Computed values

| Crystal | Symmetry | System | lab value | Method | Remark | Result |
|---|---|---|---|---|---|---|
| (0001)-oriented Mo2 V2 W1 surface | R3̄m, rhombohedral | 8.9 Å thick film | - | DFT-PBEsol | - | workfunction 4.10 eV |
| Rh1 S3 Sb1 | - | Ir substituting for Rh in a sheet, 1 of 8 replaced | - | HSE06+SOC | - | E_vac − E_CBM 4.48 eV |
| TaW5Mo6 | Immm | neutral Mo-on-W antisite (site 2 of 3), 24-atom cell, from the pure elements | - | r2SCAN+SOC | doubtful: it includes the strain energy of another functional's geometry | defect formation energy 0.02 eV |
| Hg4 S1 Te3 | P4̄m2, tetragonal | Zn substituting for Hg (next to 4 Te), 1 of 16 replaced | - | DFT-r2SCAN | - | calculated HOMO-LUMO gap 0.000 eV |
| Co7 Ge2 Pd1 Si2 | Pm, monoclinic | - | - | DFT-r2SCAN | - | N(E) within ~0.4 eV of EF 0.618 states/eV per atom; degree of spin polarisation around EF -41.17 %; largest local magnetic moment (spin contribution) 1.283 μB |
| Sb3 Sc1 Se4 Te2 | Pm, monoclinic | - | - | DFT (LDA) | - | orientationally averaged effective hole mass (harmonic average) 0.202 m_e |
| Cu2 S4 Si1 Zn1 | Fmm2, orthorhombic | - | Cu2 S4 Si1 Zn1 (Pmn21): volume 18.26 Å³/atom (296 K, diffraction) | MACE-MPA-0 (machine-learned potential) | - | volume 18.5 Å³/atom |
| Al2 La1 Y1 | Fm3̄m, cubic | neutral antisite Y on the La sublattice, 32-atom simulation cell | - | DFT-r2SCAN | - | N(E) within ~0.4 eV of EF 0.413 states/eV per atom |
| Cr3 Fe1 Mo2 | R3̄m, rhombohedral | neutral C interstitial, 24-atom simulation cell | - | DFT-PBEsol | - | maximum host-atom displacement 0.564 Å |
| Ag2 Sr1 Zn1 | R3m, rhombohedral | - | - | SevenNet-l3i5 (machine-learned potential) | - | lowest ω_opt(Γ) (< 0 if imaginary) 56.66 cm-1 |
| (001)-oriented C3 Hf2 Mo2 surface | C2/m, monoclinic | 15.6 Å thick film | - | DFT-HSE06 | - | N(E) within ~0.2 eV of EF 0.332 states/eV per atom |
| LuCuO2 | R-3m | (11-20) surface, 3.4 Å film | - | DFT-r2SCAN | - | calculated electronic band gap 2.52 eV |
| NaLiTe | P-62m | I substituting for Te (next to 6 Li and 3 Na), 1 in 9 | - | DFT-r2SCAN | doubtful | total spin magnetic moment of the cell 0.182 μB; largest local magnetic moment (spin contribution) 0.007 μB |
| Rh3 W1 | P6₃/mmc, hexagonal | - | - | DFT-r2SCAN | - | N(E) within ~0.2 eV of EF 0.727 states/eV per atom |
| Al1 Y2 Zn1 | Amm2, orthorhombic | neutral antisite Zn on the Al sublattice, vs. pure elements, 24 atoms/cell | - | DFT (LDA) | doubtful: it includes the strain energy of another functional's geometry | defect formation energy 0.31 eV |
| B2 C1 Ce1 Co2 | I4/mmm, tetragonal | - | - | DFT-r2SCAN | doubtful | N(E) within ~0.4 eV of EF 0.681 states/eV per atom |
| (010)-oriented Al3 In2 P4 Sb1 surface | Cm, monoclinic | 8.2 Å thick film | - | DFT-HSE06 | - | average nearest-neighbor distance 2.411 Å; film thickness (nucleus to nucleus) 7.184 Å; minimum distance between any two atoms 2.317 Å |
| (0001)-oriented Ti1 Zn6 surface | R3̄m, rhombohedral | 13.8 Å thick film | - | DFT-HSE06 | - | N(E) within ~0.2 eV of EF 0.383 states/eV per atom |
| Ge6Si5C3 | Cm | - | - | DFT-HSE06 | - | N(E) within ~0.4 eV of EF 0.025 states/eV per atom |
| delta-Pd2Al3 | P-3m1 | Pb substituting for Pd, 8.33% Pb | - | DFT (LDA) | - | N(E) within ~0.4 eV of EF 0.208 states/eV per atom |
| Ag1 Cl6 Na2 Pb1 | R3, rhombohedral | - | - | BEEF-vdW | - | N(E) within ~0.4 eV of EF 0.293 states/eV per atom |
| (100)-oriented Sb2 Sn1 Sr2 surface | P4/mbm, tetragonal | 4.1 Å thick film | - | DFT-PBEsol | - | workfunction 3.68 eV |
| Ca8Mg2Rh | - | (001) film, about 13 Å thick (on the ordered crystal's own axes), with Ba for the outermost Ca | - | TASK | - | workfunction 2.16 eV |
| H1 I1 Te1 Zr1 | R3m, rhombohedral | two-dimensional (2D) nanosheet, number of layers: 1 | - | HSE06+D3(BJ) | doubtful | E_vac − E_CBM 2.50 eV |